r²SCANh run on pyrochlore Lu2V2O7 (Fd-3m) finished: net spin moment = 0.18 μB per atom [measured: net moment = 0.176 μB/atom (at 5 K, by magnetisation measurements, on a polycrystal)]
DFT-PBEsol run on ScTiGe (P4/nmm) finished: bulk modulus = 106 GPa
r²SCAN+rVV10 run on Bi6CuHf6S19Cl5 (P2_1/m) finished: formation energy from the elements = -1.21 eV per atom
DFT-r2SCAN run on Ag finished: formation energy from the elements = 0.00 eV per atom
DFT-r2SCAN run on BeSiN2 (Pbam) finished: formation energy from the elements = -1.39 eV per atom
DFT-r2SCAN run on LaMnSi (P4/nmm) finished: modulus of rigidity = 41 GPa, E-modulus = 100 GPa
r²SCAN+rVV10 run on NaSbSe2(10-17) surface (R-3m) finished: specific surface energy = 0.40 J/m²
DFT-r2SCAN run on RbCuSi2 (rubidium copper silicide) (Fd-3m), (100) face finished: work function = 2.91 eV
DFT-r2SCAN run on beta-Ge3N4 (P63/m) finished: net spin moment = 0.00 μB per atom
DFT-r2SCAN run on Th6Zn3Ga2Al2Si7(0001) surface (P3m1) finished: specific surface energy = 0.56 J/m²
DFT-r2SCAN run on SrLaCuTiO6(41-1) surface (P2/c) finished: work function = 5.82 eV
r²SCAN+U+rVV10 run on FeO(ClO4) (C2/c) finished: calculated energy band gap = 2.35 eV
DD-r²SCANH with spin-orbit coupling run on In4SbAsP2 (I-42m) finished: DD-r²SCANH direct–fundamental gap difference Eg,dir − Eg = 0.00 eV
DFT-r2SCAN run on Sc3HfOs8 intermetallic (P3m1), (10-13) face finished: specific surface energy = 2.64 J/m²
G0W0 with spin-orbit coupling run on BeGeAs2 (I-42d) finished: calculated energy band gap = 1.43 eV
DFT-r2SCAN run on SrB2S4 (Cccm) finished: modulus of rigidity = 29 GPa, E-modulus = 72 GPa